DFT (PBEsol) predicts that TiAl₃ (titanium trialuminide) (Fmmm) has a bulk modulus B0 of 112 GPa. As measured, TiAl3 (tI8, I4/mmm) has a bulk modulus of 105.6 GPa (polycrystal, average of single-crystal constants).
DFT (PBEsol) gives ZrCu₂In (Fm3̄m) a bulk modulus B0 of 133 GPa.
PET-OMAD-S (machine-learned potential) gives ordered Zn₀.₂₅Cd₀.₇₅Te (P4̄3m) a bulk modulus B0 of 42 GPa.
optB88-vdW gives fluorite CdF2 (Fm-3m) a bulk modulus B0 of 98 GPa. In experiments on CdF2 (Fm-3m), the bulk modulus is 100.53 GPa (fluorite, 295 K, isothermal, ultrasonic pulse).
DFT (PBEsol) predicts that wurtzite boron phosphide (P6₃mc) has a bulk modulus B0 of 169 GPa. Experiment gives BP (F-43m) a bulk modulus of 173 GPa.
PET-MAD-S 1.6 (machine-learned potential) predicts that ordered Ta₁.₅Nb₀.₅C (P3m1) has a bulk modulus B0 of 240 GPa.
rigid-ion Morse (force field) gives SrMg3O4 (Pm-3m) a bulk modulus B0 of 118 GPa.
DFT (PBEsol) gives zinc-blende AlP (F-43m) (+3.6% shear strain between [110] and [001]) a bulk modulus B0 of 86 GPa. Experiment gives unstrained AlP (F-43m) a bulk modulus of 95 GPa.
DFT (PBEsol) gives ordered Sc₀.₅Al₀.₅N (P4̄m2) a bulk modulus B0 of 169 GPa.
PET-OMAD-S (machine-learned potential) predicts that Ge2Si (I41/amd) has a bulk modulus B0 of 72 GPa.
DFT (PBEsol) predicts that cubic gallium antimonide (under an applied pressure of 4 GPa) has a bulk modulus B0 of 71 GPa. Experimentally, GaSb (F-43m) at ambient pressure has a bulk modulus of 57 GPa.
DFT (PBEsol) gives SrBi₃ (Pm3̄m) a bulk modulus B0 of 49 GPa.